Crystal & Space group & Method & Remark & Result & experiment \\
\hline
TcKF6 & #225 & DFT-HSE06 & - & theoretical least direct gap 2.14 eV & - \\
Sr2KIO6 & #14 & DFT-r2SCAN & - & theoretical least direct gap 3.72 eV; theoretical band gap with spin-orbit coupling 3.53 eV & - \\
PrKGeS4 & #4 & DFT-HSE06 & 4f levels left out & theoretical least direct gap 3.46 eV & - \\
C4H12N2NiO6S2 & #14 & DFT-HSE06 & - & theoretical least direct gap 5.92 eV & - \\
C8H9N3O & #2 & DFT-HSE06 & - & theoretical least direct gap 3.05 eV; theoretical band gap with spin-orbit coupling 2.99 eV & - \\
NiCuF4 & #14 & DFT-HSE06 & - & theoretical least direct gap 4.49 eV & - \\
UP2O8I & #12 & DFT-HSE06 & - & theoretical least direct gap 2.02 eV & - \\
HfAgCsS3 & #11 & DFT-HSE06 & - & theoretical least direct gap 1.89 eV; theoretical band gap with spin-orbit coupling 1.81 eV; theoretical least direct gap with spin-orbit coupling 1.88 eV & - \\
ScNaTe2 & #166 & DFT-HSE06 & - & theoretical least direct gap 2.15 eV; theoretical band gap with spin-orbit coupling 1.08 eV; theoretical least direct gap with spin-orbit coupling 1.80 eV & band gap 1.2 eV (powder, optical absorption) \\
Nb2Si2O8(SO4) & Cc & DFT-r2SCAN & - & theoretical least direct gap 3.76 eV & - \\
SnMnCs2O4 & #82 & DFT-HSE06 & - & theoretical least direct gap 2.62 eV; theoretical band gap with spin-orbit coupling 2.62 eV & - \\
ZnCa2N2 & #12 & DFT-HSE06 & - & theoretical least direct gap 1.31 eV; theoretical band gap with spin-orbit coupling 1.31 eV & ZnCa2N2 (crystalline ZnCa2N2, I4/mmm): smallest direct gap 1.9 eV (powder), band gap 1.6 eV (powder) \\